{"compound": "BaSe3", "space_group": "P-421m", "system": "temperature: 300, grain: 20", "method": "PBEsol", "c-axis lattice thermal conductivity at 300 K (BTE, PBEsol) [W m-1 K-1]": 1.12, "measured": "thermal conductivity = 1.07 W/(m K) (polycrystal, 295 K, total thermal conductivity of a semiconductor)"}
{"compound": "Ba₃Mo₂O₇", "space_group": "I4/mmm", "method": "HSEsol", "cell volume per atom [Å³/atom]": 14}
{"compound": "MgZr₅N₆", "space_group": "C2/m", "method": "r2SCAN", "ΔE_f [eV per atom]": -1.8}
{"compound": "Cu₂Ga₂SeS₃(1 1 0) surface", "space_group": "C2", "method": "r2SCAN", "surface energy σ [J/m2]": 0.5}